formula	symmetry	case	functional	remark	result	lab value
UO2Br	Cmcm, No. 63	uniaxial strain ∥ [100]: +2.4%	optB86b-vdW+U	-	volume 21.7 Å³ per atom	unstrained UO2Br (Cmcm): volume = 20.63 Å³/atom (diffraction)
Cu9ZnGa2	P4/mmm	-	DFT-PBEsol	-	lattice constant a 3.638 Å; lattice constant c 10.91 Å; density 8.927 g/cm³; mean distance to the nearest neighbour 2.567 Å	-
Ga2AgTa	P4/mmm, No. 123	-	hybrid DFT (HSE06)	-	computed band gap 0.00 eV	-
ordered PbSn0.5Si0.5Sb2	I-4, No. 82	at 3 GPa	HSE12	-	computed band gap 0.00 eV	-
Al2MnTa	P4/mmm, No. 123	-	DFT (LDA)	-	formation energy -0.20 eV per atom	-
monoclinic Co2NiSe4	C2/m, No. 12	-	DFT (LDA)	doubtful: it includes the strain energy of another functional's geometry	formation energy -0.36 eV per atom	-
La2Ni2O7	Fd-3m	-	HISS	without LO-TO splitting	highest zone-center phonon frequency 623 cm⁻¹	-
NiSn2F6	P-3, No. 147	alternating spin-up and spin-down (10-11) planes	r2SCAN+rVV10	-	computed band gap 2.95 eV	-